Calculated properties

Zn5Ga12O2N14(010) [Pnnm]
functional: r2SCAN
surface energy: 1.10 J m⁻²

W3Si2O13 [P1]
functional: r²SCAN+U
E_hull (compound itself excluded from the hull): 40 meV atom⁻¹

Zn2GeO4 [P4122]
functional: r2SCAN
atomic volume: 10.4 Å³ per atom
experiment: Zn2GeO4 (R-3): volume 13.41 Å³/atom (diffraction)

Sc2TcAg [Fm-3m]
functional: r2SCAN
formation energy: -0.23 eV per atom

NbRhGe [F-43m]
functional: r²SCAN+rVV10, Reuss's bound at 300 K
bulk modulus (Reuss bound) at 300 K calculated with r²SCAN: 189.7 GPa

Pt5Se4 [P21/c]
functional: r2SCAN
D_calc: 12.69 g/cm^3
E_hull (compound itself excluded from the hull): -39 meV atom⁻¹
E_coh per atom: 4.65 eV per atom
DOS at E_F: 0.31 per eV per atom
experiment: density 13.02 g/cm³ (luberoite, calculated from X-ray cell)

KCoIr2Te8 [P-1]
functional: r2SCAN
D_calc: 7.12 g/cm^3
E_hull (compound itself excluded from the hull): 47 meV atom⁻¹
E_coh per atom: 3.52 eV per atom

aluminum arsenide AlAs7 [P212121]
functional: r²SCAN+rVV10
formation energy: 0.01 eV per atom

LiAuIn2 intermetallic [Fm-3m]
functional: r²SCAN+rVV10, from the Fermi surface
mean free-carrier plasma frequency ω_pl: 7.45 eV

nickel beryllium phosphide Ni2Be2P [P3m1]
functional: r2SCAN
E_hull (compound itself excluded from the hull): 19 meV atom⁻¹
DOS at E_F: 0.22 per eV per atom

Tl2SiS4 [P-1]
functional: DD-r²SCANH with spin-orbit coupling
computed band gap: 3.03 eV

wurtzite BP
functional: r2SCAN
computed band gap: 1.19 eV
experiment: BP (F-43m): band gap 2.2 eV (powder, optical spectroscopy)